Computed values

We ran LDA on Pb₄GeSe₂Te₃ (R3m) and found that its average volume per atom is 28.8 Å3/atom.
When LuScIn₄S₈ (C2/m) (biaxially strained by -3% in the (010) plane) is calculated with HISS, the average DOS within approximately ±0.4 eV of the Fermi level is 0.322 states/eV per atom, the ΔE vs. the undeformed cell is 10.07 meV/atom and the direction-averaged in-plane stress σip (positive for tension) is -2.109 GPa.
We ran PBEsol on Mn₃Ge (P6₃/mmc) and found that its lowest optical phonon frequency at Γ (imaginary shown as negative) is 131.0 cm^-1.
We ran WC on Rb₂Cs₂OBr₂ (I4/mmm) (remark: doubtful: it includes the strain energy of another functional's geometry) and found that its formation energy is -1.48 eV per atom.
When Ag2P2O7 (C2/m) (+2.25% shear strain between [001] and [010]) is calculated with r²SCAN+D4, the ΔE vs. the undeformed cell is 0.881 meV/atom and the τ_shear is 0.984 GPa.
We ran PBEsol on HSE06 bands + spin-orbit coupling on 2H-MoTe₂ (biaxially strained by -1% in the (0001) plane) and found that its 300 K hole mobility μp, avg. over crystal directions is 173.5 cm2/V·s, its μp (∥ strained plane, avg., 300 K) is 212.9 cm2/V·s and its hole mobility μ⊥ at 300 K (perpendicular to the strain plane) is 94.72 cm2/V·s.
We ran LDA on Sn₃GeSi₂ (Imm2) and found that its lowest optical phonon frequency at Γ (imaginary shown as negative) is 51.99 cm^-1.
When Ti₅HfCN₅ (P3m1) is calculated with HSE03, the average volume per atom is 9.8 Å3/atom.
We ran HISS+SOC on Sr₂Mg₂HfScAu₄ (C222) and found that its average DOS within approximately ±0.2 eV of the Fermi level is 0.680 states/eV per atom.
We ran r²SCAN+D3(BJ) on Se₂PtS₆ (C2/m) (remark: doubtful) and found that its hole effective mass (harmonic mean over directions) is 0.813 mₑ.
We ran PBEsol on ZnAlPS (R3m) (remark: doubtful) and found that its average lattice thermal conductivity at 300 K is 21.59 W/(m K), its lattice thermal conductivity in the c direction at 300 K is 19.95 W/(m K) and its orientation-averaged phonon thermal conductivity at 300 K for isotopically pure material is 22.39 W/(m K).
In the lab, BaS (rock salt, Fm-3m) shows a band gap of 3.8 eV. When BaS (P6₃/mmc) is calculated with r2SCAN, the computed band gap is 2.29 eV.
When FeCoNi₂ (P4/mmm) (biaxially strained by -2% in the (001) plane) is calculated with HSE06, the computed band gap is 0.00 eV.
We ran DD-r²SCANH on YScV₂O₈ (I-4) (biaxially strained by +1.5% in the (001) plane) and found that its computed band gap is 4.61 eV.
We ran PBEsol on B20 NiSi (P2₁3) and found that its average DOS within approximately ±0.2 eV of the Fermi level is 0.337 states/eV per atom.
We ran PBEsol on AcRhH₆ (R-3m) and found that its lowest optical phonon frequency at Γ (imaginary shown as negative) is 83.89 cm^-1, its mean electronic dielectric constant ε∞ is 7.115, its direction-averaged n(0) is 2.667 and its optical anisotropy Δn (ne − no) is -0.014.
When CsKPdCl₄ (Pmmm) (ε_biax = +3% in the (001) plane, all other strains zero) is calculated with r2SCAN, the static dielectric constant is 5.2.
We ran r2SCAN on Rb3KI4 (Cmmm) (-1% biaxial strain in the (001) plane) and found that its lowest optical phonon frequency at Γ (imaginary shown as negative) is 24.33 cm^-1, its mean electronic dielectric constant ε∞ is 2.680 and its direction-averaged n(0) is 1.637.
When Sn₃Ge₇ (R3m) is calculated with PBEsol, the lowest optical phonon frequency at Γ (imaginary shown as negative) is 29.12 cm^-1.
Measurements on ZnO (P63mc) find a density of 5.61 g/cm³ (theoretical density). When BCT-ZnO is calculated with r2SCAN, the mass per unit volume is 5.439 g/cc, the mean nearest-neighbour (NN) spacing is 1.943 Å, the a-axis lattice constant is 5.530 Å, the c is 3.250 Å and the mean Zn-site bond distance (CN = 4) is 1.977 Å.
When CuAgB₂S₂Se₂ (C2) (biaxially strained by +0.8% in the (010) plane) is calculated with PBEsol, the average volume per atom is 16.2 Å3/atom.
We ran PBEsol on BaGeO₃ (R-3) (biaxially strained by -0.5% in the (11-20) plane) and found that its static dielectric constant is 15.0.
When Fe5Al2 (R-3m) is calculated with EAM (force field), the average volume per atom is 12.6 Å3/atom.
When Al₄Ga₄P₃As₄Sb (Pm) is calculated with PET-OMat-S+D3(BJ) (machine-learned potential), the longitudinal acoustic velocity (polycrystalline average) is 5.472 km s⁻¹, the polycrystalline transverse sound velocity is 3.103 km s⁻¹ and the Debye temperature (elastic) is 363.8 K.
We ran PBEsol on Nb3MoRu2 (Cmmm) and found that its formation energy is -0.22 eV per atom.
We ran r2SCAN on Au₂NaAg₅ (Cmmm) and found that its formation energy is -0.09 eV per atom.
When BaSrZnSi (R3m) is calculated with PBEsol (remark: without LO-TO splitting), the highest phonon wavenumber at q = 0 (without LO–TO splitting) is 300 cm^-1.
When NiSiP (F-43m) (on the lattice of NiAlP) is calculated with PBEsol+DMFT, the maximum long-time d-shell magnetic moment in the paramagnetic phase is 0.025 μB, the largest instantaneous d-electron local moment is 0.985 μB and the quasiparticle mass enhancement 1/Z is 1.067.
We ran r2SCAN on Sr3AlO (Pm-3m) and found that its average volume per atom is 27.7 Å3/atom.
When NaAsSe₂ (R-3m) is calculated with PET-OMat-S (machine-learned potential), the elastic constant C44 is 21.47 GPa, the polycrystalline Poisson's ratio ν (Hill average) is 0.252, the longitudinal acoustic velocity (polycrystalline average) is 3.979 km s⁻¹, the polycrystalline transverse sound velocity is 2.292 km s⁻¹ and the Debye temperature (elastic) is 263.8 K.
As measured, Ni3Fe (Pm-3m) has a volume of 11.14 Å³/atom (diffraction). We ran r²SCAN+rVV10 on L12 Ni₃Fe and found that its average volume per atom is 10.7 Å3/atom.
When Ba₂ZrMnO₆ (Fm-3m) is calculated with HISS (remark: not the ground state), the largest on-site spin moment is 2.792 μB.